1. tetragonal Cs2HfCl4Br2 (I4/mmm): DD-RSH-CAM computed smallest direct gap 6.731 eV
2. tetragonal InGaSbP (P4/nmm): r2SCAN+SOC volume 22.9 Å³ per atom
3. trigonal KNaSbH (P3m1): vdW-DF2 elastic Debye temperature 150.9 K
4. rhombohedral KNa2As (R3m): DFT-r2SCAN formation energy -0.48 eV per atom
5. rhombohedral SnSb2Te4 (R-3m), -0.5% uniaxial strain along [1-100]: r2SCAN+rVV10 computed smallest direct gap 0.402 eV
6. monoclinic Rb2SeBr4I2 (C2/m): DFT-r2SCAN (remark: doubtful) hole mass (harmonic mean over directions) 1.130 m_e
7. InAlPSb (P2221): DFT-PBEsol formation energy -0.17 eV per atom
8. rhombohedral Li2TaBiO6 (R3), +1.5% biaxial strain in the (0001) plane, other dimensions held: DFT-PBEsol energy relative to the unstrained cell 3.953 meV/atom, mean in-plane stress, positive in tension 3.715 GPa
9. orthorhombic Zr5Ru (Cmmm): DFT-HSE06 density of states within about 0.2 eV of the Fermi level 0.700 states/eV per atom
10. RhCuAl2 (P4/mmm): PET-OMAD-S (machine-learned potential) formation energy -0.66 eV per atom
11. tetragonal MgGeBi2 (I-42d): DFT-r2SCAN volume 34.4 Å³ per atom
12. rhombohedral CaAgTeI (R-3m): SCAN electron effective mass 0.30 electron masses
13. YZrCu2In2 (P-6m2): DFT-r2SCAN formation energy -0.39 eV per atom
14. monoclinic Li2Ba2ZrSe3S2 (C2/m): DFT-r2SCAN (remark: doubtful) mean electronic relative permittivity 5.744, long-wavelength refractive index (mean over directions) 2.397
15. Be2Zn2TeS3 (Cm): r2SCAN+D4 volume 18.6 Å³ per atom
16. rhombohedral Ta3Nb3Pt2 (R32): LAK (remark: doubtful: it includes the strain energy of another functional's geometry) formation energy -0.47 eV per atom
17. tetragonal Tl2TeS4 (I4/m): DFT-PBEsol shear modulus (Hill average) 9.90 GPa, Young's modulus (Hill average) 24.85 GPa, elastic constant C11 38.54 GPa, elastic constant C12 -3.99 GPa, elastic constant C13 6.23 GPa, elastic constant C33 68.85 GPa
18. RbAgZnS2 (C2/c): DFT-HSE06 computed smallest direct gap 2.202 eV; vs experiment: RbAgZnS2 (alloy, I4/mmm): band gap 2.05 eV (UV-vis diffuse reflectance)
19. TiSi3C4 (Pmm2), +1% biaxial strain in the (001) plane: DFT-r2SCAN static dielectric constant 13.9
20. tetragonal PtNi2Al (I-4m2): r2SCAN+SOC density of states within about 0.2 eV of the Fermi level 0.946 states/eV per atom, largest spin moment on one atom 0.520 μB, largest orbital moment on one atom, in size 0.046 μB
21. hexagonal Rb3AgTe (P6_3/m), on the lattice of Cs3AgTe: DFT-PBEsol (remark: without LO-TO splitting) highest zone-center phonon 153 cm⁻¹
22. wurtzite BeO (P63mc), +1.8% shear strain between [0001] and [1-100]: HSE06+BSE binding energy of the lowest direct exciton 0.688 eV, energy of the lowest bright exciton 8.799 eV, refractive index at 589 nm with excitons 1.809; vs experiment: unstrained BeO (hexagonal, P63mc): refractive index 1.719 (293 K); unstrained BeO (wurtzite, P63mc): exciton binding energy 0.175 eV
23. trigonal Cu2Ga2Al (P-3m1): DFT-r2SCAN formation energy -0.08 eV per atom
24. rhombohedral Sc2AlGaN4 (R3m): DFT-r2SCAN lowest optical phonon at the zone centre (negative if imaginary) 116.4 cm⁻¹, mean electronic relative permittivity 7.860, long-wavelength refractive index (mean over directions) 2.804
25. monoclinic IrSnS (P2_1/c): HSE12 computed band gap 1.25 eV
26. Cu2GaAlSe4 (I-4), +5.4% shear strain between [110] and [001]: DFT-r2SCAN energy relative to the unstrained cell 8.624 meV/atom, shear stress 2.351 GPa
27. rhombohedral Mg2Pb3S5 (R-3m), +2% uniaxial strain along [1-100], other dimensions held: DFT-PBEsol (remark: without LO-TO splitting) highest zone-center phonon 310 cm⁻¹
28. triclinic BaAg2HfSe3S (P1): BEEF-vdW volume 29.0 Å³ per atom
29. monoclinic ZrTiO4 (C2), +3% biaxial strain in the (001) plane: DFT-HSE06 computed smallest direct gap 4.905 eV; vs experiment: unstrained ZrTiO4 (alloy, Pbcn): band gap 3.65 eV (diffuse reflectance at room temperature)
30. tetragonal Sc2AlN3 (I4/mmm), +2.25% uniaxial strain along [001]: vdW-DF-C09 volume 10.6 Å³ per atom
31. rhombohedral MgSrPdAg (R3m): r2SCAN+D3(BJ) volume 23.9 Å³ per atom
32. orthorhombic Sr3SSe2 (Immm): PBEsol+D3(BJ) formation energy -2.35 eV per atom